First-principles data

compound & symmetry & case & lab value & theory & remark & result \\
\hline
KAu3S2 & C2/m & -1.5% biaxial strain in the (001) plane & - & DFT (PBE) & - & longest K–neighbour distance in the first coordination sphere 3.515 angstrom \\
hexagonal La2O2S & P-3m1 & +1.5% biaxial strain in the (0001) plane, other dimensions held & - & RPBE & without LO-TO splitting & ω_max(Γ) 390 cm⁻¹ \\
C₂InV & R3m & +1.5% biaxial strain in the (11-20) plane & - & DFT (PBEsol) & - & a 3.431 angstrom; unit cell dimension c 16.54 angstrom; crystal density 5.689 g/cm3; ⟨dNN⟩ 1.950 angstrom; shortest bond length from V to its first coordination sphere 1.799 angstrom; longest V–neighbour distance in the first coordination sphere 2.039 angstrom \\
B₂Co₃Zr & P6/mmm & +2% uniaxial strain along [11-20], other dimensions held & - & DFT (PBEsol) & - & minimum optical phonon frequency ω_min at the Γ point (imaginary modes negative) 147.9 cm⁻¹ \\
S₇TeTi₄ & Pm & +1% biaxial strain in the (001) plane & - & PBE+D3(BJ) & - & a 5.868 angstrom; length of lattice vector b 3.326 angstrom; unit cell dimension c 12.03 angstrom; crystal density 3.843 g/cm3; ⟨dNN⟩ 2.428 angstrom; shortest bond length from Ti to its first coordination sphere 2.346 angstrom \\
C₄MoTa₃ & Pm-3m & - & - & PET-OMat-S (machine-learned potential) & - & polycrystalline shear modulus in the Voigt-Reuss-Hill approximation 180.9 GPa; E_Hill 457.9 GPa; C11 656.4 GPa; C12 159.4 GPa; C44 146.0 GPa; Poisson's ratio νH in the Hill approximation 0.265 \\
HfO₄Zr & P-4m2 & -1.2% biaxial strain in the (001) plane & - & HSE06@PBE & - & theoretical smallest direct gap 6.494 eV \\
L10 PtFe & P4/mmm & at 3 GPa & PtFe (P4/mmm): ordered moment 2.8 μB (for Fe, by neutron diffraction, on a bulk sample) & LDA (VWN) & - & mean density of states in a window of roughly ±0.4 eV centred on EF 1.261 states/eV per atom; largest on-site spin moment 2.808 Bohr magnetons \\